Computed values

With SevenNet-l3i5 (machine-learned potential), we obtain for Fe3PbSn in R-3m a softest optical mode frequency at q = 0 (negative if unstable) of 46.24 1/cm.
Calculations on rhombohedral ordered Hg0.5Zn0.5S0.5Te0.5 in R3m (at 2 GPa) with DFT-PBE yield a volume per atom of 27.0 Å³ per atom.
Calculations on orthorhombic KScTi2O6 in Pmm2 with LAK yield a volume per atom of 12.7 Å³ per atom.
Calculations on zinc oxide (-0.8% uniaxial strain along [1-100]) with DFT-PBE yield a unit cell dimension a of 3.263 Å, a c-axis lattice parameter of 5.304 Å, a crystal density of 5.495 g/cm3, a mean nearest-neighbour (NN) spacing of 1.997 Å, a shortest Zn–neighbor distance in the first coordination shell of 1.997 Å and a longest Zn–X distance (X = first-shell neighbor) of 2.005 Å. As measured, unstrained ZnO (wurtzite, P63mc) has a = 3.251, c = 5.209 Å (ceramic, synchrotron powder XRD). As measured, unstrained ZnO (zincite, P63mc) has a density of 5.68 g/cm³ (from specific gravity).
With PBE+rVV10L, we obtain for an atomically thin sheet of iron thiogallate (+1.5% biaxial strain in its plane) an electron work function of 4.41 eV.
With PBE+U, we obtain for orthorhombic NbVO4 in Pmn2_1 a net spin moment of 0.33 μB per atom.
Calculations on tetragonal calcium titanate in P4mm (on the lattice of PbTiO3) with DFT-PBE (remark: without LO-TO splitting) yield a highest-frequency Γ mode without LO–TO splitting of 744 1/cm.
Calculations on hexagonal Zr2Al3C4 in P6_3/mmc (+2% biaxial strain in the (11-20) plane) with DFT-PBE yield an electronic DOS in a window of about ±0.4 eV centered on the Fermi energy of 0.116 states/eV per atom, an E_strained − E_unstrained of 11.72 meV atom⁻¹ and a mean in-plane normal stress in the tension-positive convention of 7.614 GPa.
With PBEsol+D3, we obtain for trigonal GaAl2PAs2 in P3m1 (+1.5% uniaxial strain along [0001]) a volume per atom of 22.0 Å³ per atom.
Calculations on orthorhombic germanium monosulfide in Pnma with DFT (LDA) yield a volume per atom of 19.1 Å³ per atom. When it is measured, the volume is 20.48 Å³/atom (diffraction).
Calculations on sphalerite-type cadmium selenide with GW (G₀W₀@PBEsol) yield a theoretical smallest direct gap of 1.161 eV. In experiments on CdSe (F-43m), the band gap is 1.7 eV (zincblende, 300 K).
With MACE-MPA-0 (machine-learned potential), we obtain for tetragonal Fe2Pt2Co3 in I4/mmm (+1.5% biaxial strain in the (100) plane) an E_strained − E_unstrained of 6.887 meV atom⁻¹ and a mean in-plane normal stress in the tension-positive convention of 5.636 GPa.
With SevenNet-0 (machine-learned potential), we obtain for Al4PBi2Sb in P3m1 a softest optical mode frequency at q = 0 (negative if unstable) of 34.13 1/cm.
Calculations on orthorhombic HfSi2CGe2 in Imm2 with PET-OMat-S (machine-learned potential) yield a K0 of 93 GPa.
With PBE+D3(BJ), we obtain for NbW2MoSe8 in Pmm2 (-1.5% uniaxial strain along [001]) (remark: doubtful) an electronic DOS in a window of about ±0.4 eV centered on the Fermi energy of 0.269 states/eV per atom.
Calculations on orthorhombic calcium bromide (-1% uniaxial strain along [010]) with DFT-PBE yield an E_strained − E_unstrained of 0.152 meV atom⁻¹ and a uniaxial stress (+ tensile, − compressive) of -0.143 GPa.